Simulation summary

LDA run on BNi (#63) finished: a-axis lattice constant = 2.863 angstrom, unit-cell parameter b = 7.237 angstrom, lattice constant c = 2.946 angstrom; vs observed: a = 2.925, b = 7.396, c = 2.966 Å (diffraction, on the paper's own axes)
r²SCAN+rVV10 run on filled skutterudite CeFe4P12 (Im-3) finished: calculated smallest direct gap = 0.62 eV; vs observed: optical gap 0.23 eV (filled skutterudite, optical)